compound, symmetry, system, theory, remark, calculated smallest direct gap [eV], experiment
Zn2SSe, #38, -, HSE03, -, 2.330, -
GaAl7N8, #156, at 1.5 GPa, GLLB-SC, -, 5.374, -
rhombohedral BaTiO3, R3m, +2.4% biaxial strain in the (0001) plane, r2SCANh, -, 4.368, "unstrained BaTiO3 (tetragonal, P4mm): smallest direct gap 3.05 eV (single crystal, 298 K, from k^2 extrapolation, optical absorption edge)"
ScTaO4, #115, -, PBEsol, -, 2.828, -
Si3GeC2, #9, -, HSE06, -, 0.850, -
MoWO6, #38, "+1.6% biaxial strain in the (001) plane, other dimensions held", PBE, -, 1.450, -
GeSi2O6, #21, at 6 GPa, HSE06@PBE, -, 6.676, -
Sn4GeS3Te2, R3m, +0.5% biaxial strain in the (0001) plane, PBE, doubtful: the gap is so narrow that the bands may be crossed or inverted, 0.250, -
InAlP2, P-4m2, +0.5% uniaxial strain along [110], HSE06, -, 2.324, "Al0.5In0.5P (alloy, F-43m): smallest direct gap 2.69 eV (film, 5 K)"
Sn2SiGeO8, #47, +1% uniaxial strain along [100], HSE06@PBE, -, 2.911, -
GeSi7, Cm, started as P1, r2SCAN0, -, 2.354, -
Ba2TiSnO6, #225, -, r2SCAN, -, 3.430, -
InGaN2, #156, "-3% uniaxial strain along [11-20], other dimensions held", GLLB-SC, -, 1.044, "In0.5Ga0.5N (alloy, wurtzite, P63mc): band gap 1.75 eV (film, 295 K, optical absorption)"
CdTe, -, +0.5% uniaxial strain along [111], B3LYP, -, 1.880, unstrained CdTe (F-43m): band gap 1.5 eV (bulk)
LaYGeI2, -, sheet, HSE03, -, 0.737, -
SrPbSbI, #160, -, r2SCANh, -, 1.933, -
SiO2, P6222, +3% biaxial strain in the (0001) plane, HSE06@PBE, -, 7.678, "unstrained SiO2 (P42/mnm): optical gap 8.75 eV (single crystal, 290 K, optical absorption threshold)"
Hf3TiO8, P-4m2, -, RPBE, -, 2.412, -
rutile MgF2, -, "+3% biaxial strain in the (001) plane, other dimensions held", HSE06@PBE, -, 8.768, unstrained MgF2 (P42/mnm): band gap 12.0 eV
Sn2SSe3, #156, -, PBEsol+D3(BJ), doubtful: it relaxed to a cell whose proportions differ from the given one's by over 8%, 0.473, -
Sn3SiSe8, #164, -1.5% biaxial strain in the (0001) plane, HSE06@PBE, -, 1.284, -
alpha-MoTe2, -, -, r2SCAN, -, 1.096, "smallest direct gap 1.06 eV (roughly, as the A exciton's energy, at an unstated temperature, by spectroscopic ellipsometry, on exfoliated multilayer flakes)"
LiBiV4O12, P-1, at 7.5 GPa, PBE0, -, 3.091, -
Al4Te2SeS, P3m1, +1.5% biaxial strain in the (0001) plane, GW (G0W0 from PBEsol), -, 1.795, -
CdBeSSe, #156, -, RPBE, -, 1.102, -
SbF3, #221, -, LDA, -, 1.375, -
Cu2Se, Pn-3m, -, HSE06, -, 2.989, "Cu2Se (α, Fm-3m): band gap 1.25 eV"
SiC, #187, -, PBEsol0, -, 4.572, "SiC (cubic, F-43m): smallest direct gap 6.0 eV (300 K)"
SrTiO3, #194, +3.6% biaxial strain in the (0001) plane, HSE06, -, 2.982, unstrained SrTiO3 (cubic perovskite): smallest direct gap 3.75 eV (Γ-Γ)
SnS, -, "two-dimensional crystal, +3% biaxial strain in its plane", PBE, -, 1.688, -
Y4Sc3InN8, #10, -, PBE, -, 0.375, -
fluorite CdF2, #225, at 3 GPa, HSE06@PBE, -, 5.674, CdF2 (Fm-3m) at ambient pressure: smallest direct gap 8.7 eV